Calculated properties

Within r2SCAN+U, Li5NiSi2O8 in C2 is found to have a V/N of 10.3 Å³ per atom.

Zr2InN in Cmcm was studied in DFT-r2SCAN, where its V/N equals 17.2 Å³ per atom.

Within DFT-r2SCAN, Zr2Rh3Zn in P-3m1 is found to have a V/N of 16.2 Å³ per atom.

KCuTiTeSeS in P2₁/m was studied in DFT-r2SCAN, where its V/N equals 23.6 Å³ per atom.

ScAu₂Al₂ in P4/nmm was studied in DFT-r2SCAN, where its V/N equals 18.5 Å³ per atom.

BaNH in Cmcm was studied in DFT-r2SCAN, where its V/N equals 18.2 Å³ per atom.

Within DFT-r2SCAN, Ti₃TlC in Pm3̄m is found to have a V/N of 15.3 Å³ per atom.

Within DFT-r2SCAN, ErMgInS4 in Imma is found to have a V/N of 23.1 Å³ per atom.

Within DFT-r2SCAN, Ca2Pd2In in Cmmm is found to have a V/N of 23.7 Å³ per atom.

Within r2SCAN+rVV10, C16H8Fe3N2O8S2 in P-1 is found to have a V/N of 12.5 Å³ per atom.

Within DFT-r2SCAN, Ba₃Mg₂In₂ in Pbcm is found to have a V/N of 37.6 Å³ per atom.

Within DFT-r2SCAN, SrPtO₃ in Pnma is found to have a V/N of 12.5 Å³ per atom.

Within r2SCAN+rVV10, C₇H₂BrF₄NO in P1̄ is found to have a V/N of 11.6 Å³ per atom. As measured, C7H2BrF4NO (P-1) has a volume of 12.15 Å³/atom (143 K, diffraction).

Within DFT-r2SCAN, Sc₂Co₃Pd in P6₃/mmc is found to have a V/N of 14.7 Å³ per atom.

Within DFT-r2SCAN, RaCu₃O₄ in Cmmm is found to have a V/N of 15.8 Å³ per atom.

Within DFT-r2SCAN, BaSiTeO₆ in P312 is found to have a V/N of 14.0 Å³ per atom.